First-principles data

formula  space group  case  theory  remark  result  measured
GeSi$_3$C$_4$  P3m1, no. 156  In$_\text{Si}$ defect (site 2 of 3), 8.33% In-doped  r2SCAN  -  theoretical largest gap near E$_F$ 2.029 eV; theoretical energy gap between occupied and unoccupied states 0.000 eV  -
ScBi2AlO6  R3  neutral Bi vacancy (site 2 of 2), 30-atom cell  PBEsol  -  theoretical largest gap near E$_F$ 2.789 eV; theoretical energy gap between occupied and unoccupied states 0.122 eV  -
SiO$_2$  C2, no. 5  -  HSE06@PBE  -  theoretical largest gap near E$_F$ 7.535 eV; theoretical energy gap between occupied and unoccupied states 7.535 eV  SiO2 (phase not stated): band gap = 9.2 eV
InGaN$_2$  R3m, no. 160  Pb$_\text{Ga}$ defect, 1/7 substitution  PBE  doubtful  theoretical largest gap near E$_F$ 0.674 eV  In0.5Ga0.5N (alloy, wurtzite, P63mc): band gap = 1.75 eV (film, 295 K, optical absorption)
HfNiGe  I-4m2  under +2% of biaxial strain in the (001) plane (on the ordered crystal's own axes)  HSE06  -  theoretical largest gap near E$_F$ 0.530 eV; theoretical energy gap between occupied and unoccupied states 0.530 eV  -
NaLiC2  C2  neutral H interstitial, 24-atom cell  PBE0@PBE  -  theoretical largest gap near E$_F$ 3.248 eV; theoretical energy gap between occupied and unoccupied states 3.248 eV; net μ$_{spin}$ per cell 1 Bohr magnetons; largest local magnetic moment (spin contribution) 0.216 Bohr magnetons  -
InGaO3  R-3  N substituting for O, 1 in 24  PBEsol  -  theoretical largest gap near E$_F$ 0.597 eV; theoretical energy gap between occupied and unoccupied states 0.597 eV  undoped InGaO3 (β-Ga2O3 type, C2/m): band gap = 3.3 eV (approximate)
fluorite-type SrCl2  Fm-3m  Ca substituting for Sr, 1 in 16  HSE06  -  theoretical largest gap near E$_F$ 6.692 eV; theoretical energy gap between occupied and unoccupied states 6.692 eV  undoped SrCl2 (Fm-3m): band gap = 7.5 eV (Cl K and L2)
WMoTe$_4$  P$\bar{6}$m2, no. 187  -  PBE  -  theoretical largest gap near E$_F$ 0.902 eV; theoretical energy gap between occupied and unoccupied states 0.902 eV  -
W$_3$MoS$_4$Se$_4$  Pm, no. 6  Cl$_\text{S}$ defect (site 1 of 4), 1/8 substitution  LDA  -  theoretical largest gap near E$_F$ 0.651 eV; theoretical energy gap between occupied and unoccupied states 0.000 eV  -
Cd$_3$ZnS$_2$Se$_2$  P3m1, no. 156  neutral Zn$_\text{Cd}$ defect (next to 1 S and 3 Se), 32 atoms/cell  LDA  -  theoretical largest gap near E$_F$ 0.666 eV; theoretical energy gap between occupied and unoccupied states 0.666 eV  -
Ba$_3$HfTi$_2$O$_9$  Pmm2, no. 25  Sr$_\text{Ba}$ defect (site 1 of 2), 1/6 substitution  HSE06  -  theoretical largest gap near E$_F$ 3.691 eV; theoretical energy gap between occupied and unoccupied states 3.691 eV  -
PbAl2SnO6  R3  neutral Sn vacancy, 40-atom cell  PBEsol  -  theoretical largest gap near E$_F$ 0.722 eV; theoretical energy gap between occupied and unoccupied states 0.116 eV  -
wurtzite MgTe  -  neutral Vac$_\text{Mg}$ defect, 36 atoms/cell  HSE06  -  theoretical largest gap near E$_F$ 2.491 eV; theoretical energy gap between occupied and unoccupied states 0.109 eV; net μ$_{spin}$ per cell 2 Bohr magnetons; largest local magnetic moment (spin contribution) 0.298 Bohr magnetons  undoped MgTe (β, wurtzite, P63mc): band gap = 3.49 eV (direct)
GeSiO4  I-4  In substituting for Si, under +2.25% of biaxial strain in the (001) plane, 1 in 4  PBE+D3  -  theoretical largest gap near E$_F$ 3.757 eV; theoretical energy gap between occupied and unoccupied states 0.000 eV  -
PbF$_2$  Immm, no. 71  +1.6% biaxial strain in the (110) plane  HSE06@PBE  -  theoretical largest gap near E$_F$ 5.631 eV; theoretical energy gap between occupied and unoccupied states 5.631 eV  unstrained PbF2 (phase not stated): band gap = 5.8 eV (300 K)
A-type Sc$_2$O$_3$  -  -  PBEsol0  -  theoretical largest gap near E$_F$ 5.887 eV; theoretical energy gap between occupied and unoccupied states 5.887 eV  Sc2O3 (bixbyite, Ia-3): band gap = 6.3 eV
S  P3$_2$21, no. 154  I$_\text{S}$ defect, 1/27 substitution  RPBE+D3  -  theoretical largest gap near E$_F$ 0.724 eV; theoretical energy gap between occupied and unoccupied states 0.427 eV  undoped S (native sulfur, Fddd): band gap = 2.6 eV (approximate)
Na$_2$LiRh$_3$O$_6$  C2/m, no. 12  -  HSE03  -  theoretical largest gap near E$_F$ 3.021 eV; theoretical energy gap between occupied and unoccupied states 3.021 eV  -
SnSiO4  P2  N substituting for O (site 2 of 6), 8.33% N  PBE0@PBE  doubtful  theoretical largest gap near E$_F$ 2.767 eV  -
BeZn$_2$S$_3$  P3m1, no. 156  In$_\text{Zn}$ defect (site 2 of 2), 12.5% In-doped  r2SCANh  -  theoretical largest gap near E$_F$ 2.264 eV; theoretical energy gap between occupied and unoccupied states 0.000 eV  -
ZrTiS$_4$  P$\bar{3}$m1, no. 164  neutral S$_\text{i}$ defect, +1% biaxial strain in the (0001) plane, 24-atom supercell  LDA  -  theoretical largest gap near E$_F$ 0.429 eV; theoretical energy gap between occupied and unoccupied states 0.429 eV  -
Na2Nb4O11  C2/m  Cu substituting for Na, 1 in 4  HSE06  -  theoretical largest gap near E$_F$ 2.551 eV; theoretical energy gap between occupied and unoccupied states 2.551 eV  undoped Na2Nb4O11 (C2/c): band gap = 3.6 eV (powder)
Mg$_2$ZnO$_3$  P$\bar{3}$m1, no. 164  N$_\text{O}$ defect (next to 1 Mg and 4 Zn), 16.7% N-doped  HSEsol  -  theoretical largest gap near E$_F$ 2.295 eV; theoretical energy gap between occupied and unoccupied states 0.000 eV; net μ$_{spin}$ per cell 0.999 Bohr magnetons; largest local magnetic moment (spin contribution) 0.560 Bohr magnetons  -
MoO$_3$  -  2D slab  HSE06@PBE  -  theoretical largest gap near E$_F$ 3.230 eV; theoretical energy gap between occupied and unoccupied states 3.230 eV  -
CaCl2-type CaBr2  Pnnm  I substituting for Br, 1 in 16  HSE06@PBE  -  theoretical largest gap near E$_F$ 5.475 eV; theoretical energy gap between occupied and unoccupied states 5.475 eV  -
orthorhombic La$_2$Ti$_2$O$_7$  Cmc2$_1$, no. 36  -  HSE06  -  theoretical largest gap near E$_F$ 4.439 eV; theoretical energy gap between occupied and unoccupied states 4.439 eV  La2Ti2O7 (P21): optical gap = 4.0 eV
Mg3Sb2  P-3m1  Cu substituting for Mg (6-fold site), under -1.5% of biaxial strain in the (0001) plane, 1 in 27  PBEsol+D3  -  theoretical largest gap near E$_F$ 0.299 eV; theoretical energy gap between occupied and unoccupied states 0.000 eV  undoped Mg3Sb2 (hexagonal, P-3m1): band gap = 0.82 eV
GaAlO3  R32  neutral O vacancy (site 1 of 2), 40-atom cell  HSE06  -  theoretical largest gap near E$_F$ 4.547 eV; theoretical energy gap between occupied and unoccupied states 4.547 eV  GaAlO3 (alloy, R-3c): band gap = 6.45 eV (film, XPS energy-loss onset)
α-AgGaO$_2$  -  -  PBEsol+D3(BJ)  -  theoretical largest gap near E$_F$ 0.611 eV; theoretical energy gap between occupied and unoccupied states 0.611 eV  optical gap = 2.38 eV (optical onset)
cubic perovskite SrSiO$_3$  -  -  PBE0@PBE  -  theoretical largest gap near E$_F$ 5.479 eV; theoretical energy gap between occupied and unoccupied states 5.479 eV  -
InAl$_6$P$_5$As$_2$  Imm2, no. 44  -  PBEsol0  -  theoretical largest gap near E$_F$ 2.501 eV; theoretical energy gap between occupied and unoccupied states 2.501 eV  -